DFT results

Calculations on trigonal PtSeTe(11-20) surface (space group P3m1) (thickness t = 7.8 Å) with DFT-PBEsol yield a workfunction of 5.05 eV.

Calculations on the neutral O vacancy (VO) (4-fold site) in monoclinic HfO2 (24-atom host supercell, O-rich regime) with DFT-r2SCAN (remark: doubtful: it includes the strain energy of another functional's geometry) yield a formation enthalpy of 6.98 eV.

Calculations on a sheet of BiSbSe2Te (space group R3m) (2 layers) with DFT-HSE06 (remark: doubtful: the run may have ended in a false, metastable or unconverged electronic or spin state) yield an ionisation energy of 5.58 eV.

With PBE+D3, we obtain for the (110) face of beta-brass (ZnCu) (thickness t = 6.2 Å) a workfunction of 4.61 eV.

Calculations on a two-dimensional crystal of rhombohedral Bi2SSe2 (space group R-3m) (2L) with DFT-HSE06 yield a calculated energy band gap of 0.95 eV.

As measured, undoped In0.5Ga0.25Al0.25P (alloy, F-43m) has a band gap of 2.25 eV (disordered alloy, at direct-indirect crossover composition). With HSE03, we obtain for a neutral Ga-on-In antisite (GaIn) (site 2 of 2) in rhombohedral ordered In0.5Ga0.25Al0.25P (space group R3m) (32 atoms per supercell) a calculated widest DOS gap near the Fermi level E_F of 1.534 eV and a calculated E_gap (HOMO-LUMO) of 1.534 eV.

Calculations on SnCuPF (space group P4/mmm) with DFT-r2SCAN yield an electronic DOS in a window of about ±0.4 eV centered on the Fermi energy of 0.161 states/eV per atom.

Calculations on orthorhombic ordered Ga0.5Al0.5As(010) surface (space group Pmc21) (thickness t = 6.9 Å) with DFT-PBEsol yield an ionisation energy of 5.20 eV.

Calculations on monoclinic BiSnSbTe4 (space group P21/m) with rev-vdW-DF2 yield a calculated E_g (direct) of 0.215 eV.

Calculations on rhombohedral SnCdPSb(11-20) surface (space group R3m) (thickness t = 8.7 Å) with PET-OMat-S+D3(BJ) (machine-learned potential) yield a specific surface energy of 0.61 J m⁻².

When Cs2O (R-3m) is measured, the smallest direct gap is 2.2 eV (powder, 4.2 K, optical absorption). Calculations on anti-CdCl2-type Cs2O with HSE06@PBE yield a calculated E_g (direct) of 2.873 eV.

With DFT-PBE, we obtain for tetragonal ordered RbCl0.5Br0.5 (space group P4/mmm) a cell volume per atom of 40.5 Å3/atom.

Calculations on tetragonal In3P2Sb(100) surface (space group I-4m2) (thickness t = 8.8 Å) with r2SCAN+D3(BJ) yield an ionisation energy of 4.93 eV.

With DFT-PBE, we obtain for a neutral Mo-on-Ta antisite (site 2 of 3) in Ta5MoN6 (space group P-31m) (36-atom cell) an electronic DOS in a window of about ±0.4 eV centered on the Fermi energy of 0.339 states/eV per atom.

With DFT-r2SCAN, we obtain for orthorhombic ordered Sn0.5Si0.25Ge0.25O2 (space group Pmmm) (remark: doubtful: it includes the strain energy of another functional's geometry) a ΔE_mix vs. Pmmm SnGeO4 and Pmmm SnSiO4 of -2.608 meV atom⁻¹.

Calculations on the (11-20) surface of HfZrSe4 (space group R-3m) (7.4 Å film) with DFT-PBEsol yield a workfunction of 4.85 eV.